[GLLB-SC] Sn3Ge5S4Se4, two-dimensional structure, biaxially strained in plane by +3%: hole mass (harmonic mean over directions) = 0.347 m_e
[r2SCAN meta-GGA] L10 NiCu, -2.4% (001) biaxial strain, out-of-plane dimension fixed (remark: doubtful): density of states within about 0.2 eV of the Fermi level = 0.944 states/eV per atom
[GGA-PBEsol] Ag2ZnC4N4S4 in #15, [100] axis strained uniaxially by -1.5%: computed band gap = 2.99 eV
[GGA-PBE] LiHgP in #216, +3% (111) biaxial strain, out-of-plane dimension fixed: lowest optical phonon at the zone centre (negative if imaginary) = 104.8 cm⁻¹
[MACE-MPA-0+D3(BJ) (machine-learned potential)] ZrGeO4 in #119, under biaxial strain of +1.5% in the (110) plane: volume = 12.9 Å³/atom; vs lab value: unstrained ZrGeO4 (I41/a): volume = 10.41 Å³/atom (diffraction)
[MACE-MPA-0 (machine-learned potential)] Hf2Zr2C3N in #160, ε = +1.5% along [0001], all other strain components zero: energy relative to the unstrained cell = 4.367 meV/atom, uniaxial stress, positive in tension = 7.255 GPa
[GFN1-xTB (tight binding)] WMo3S7Se in #156, under biaxial strain of +2% in the (0001) plane (remark: doubtful: it relaxed to a cell whose proportions differ from the given one's by over 8%): energy relative to the unstrained cell = 8.287 meV/atom, mean in-plane stress, positive in tension = 3.607 GPa
[r2SCAN meta-GGA] RuCoNi2 in Cc, -2.4% uniaxial strain along [100]: density of states within about 0.2 eV of the Fermi level = 1.059 states/eV per atom, spin polarisation near the Fermi level = -39.79 %, largest spin moment on one atom = 1.970 μB
[GFN1-xTB (tight binding)] Ga2Al4NAs5 in #156 (remark: without LO-TO splitting): top optical phonon = 558 cm-1
[GGA-PBEsol] Ge3Si3N8 in #6, +2% (010) biaxial strain, out-of-plane dimension fixed: mean in-plane stress, positive in tension = 9.624 GPa
[MACE-MPA-0 (machine-learned potential)] defect chalcopyrite CdIn2Se4: bulk modulus = 26 GPa
[GGA-PBEsol] Fe2Pt3Ni3 in #99, under biaxial strain of +2% in the (001) plane: lattice constant a = 3.823 Å, lattice constant c = 6.971 Å, density = 14.23 g/cm³, mean distance to the nearest neighbour = 2.514 Å, shortest distance from Pt to its first shell of neighbours = 2.541 Å, longest distance from Pt to its first shell of neighbours = 2.748 Å
[GGA-PBE] Hf3Pt2Si3 in #63: volume = 16.6 Å³/atom
[AM05] Li3AlH6 in #148, [0001] axis strained uniaxially by +1%: computed smallest direct gap = 3.673 eV
[HSE06 hybrid DFT] anatase-type SnO2 in #141: computed smallest direct gap = 3.341 eV; vs lab value: SnO2 (rutile, P42/mnm): band gap = 3.54 eV (298 K, direct)
[GGA-PBE] Bi3V3N8 in Pm: energy of formation = 0.02 eV/atom
[GGA-PBE] NiAg in R-3m, +0.5% uniaxial strain along [0001] (remark: doubtful): density of states within about 0.2 eV of the Fermi level = 0.997 states/eV per atom
[GGA-PBE] InAlN2 in Cm, on the lattice of GaAlN2: computed smallest direct gap = 1.857 eV; vs lab value: Al0.5In0.5N (alloy, wurtzite, P63mc): optical gap = 2.56 eV (film, sputtered on sapphire, degenerate n-type 10^20-10^21 cm-3, Burstein-Moss shifted)
[GGA-PBEsol] SnSi2 in #8, [100] axis strained uniaxially by +2.4%: energy relative to the unstrained cell = 4.502 meV/atom, uniaxial stress, positive in tension = 2.446 GPa
[GGA-PBEsol] WP in P-6m2, +1.5% biaxial strain in the (0001) plane: volume = 14.6 Å³/atom; vs lab value: unstrained WP (Pnma): volume = 14.39 Å³/atom (diffraction)
[GGA-PBEsol] Au3InPd4 in #164: volume = 18.8 Å³/atom
[vdW-DF-cx] HfCo5NiGe6 in #35 (remark: doubtful: the result may owe much to the strain of another method's geometry): density of states within about 0.4 eV of the Fermi level = 0.745 states/eV per atom, spin polarisation near the Fermi level = 0.74 %, largest spin moment on one atom = 0.096 μB
[HSE06 hybrid DFT] InNbO4 in #52, using the BiNbO4 cell parameters: computed band gap = 2.69 eV
[GGA-PBE] Mn3AgN in #115, under biaxial strain of -1% in the (001) plane: volume = 12.3 Å³/atom; vs lab value: unstrained Mn3AgN (Pm-3m): volume = 12.99 Å³/atom (diffraction)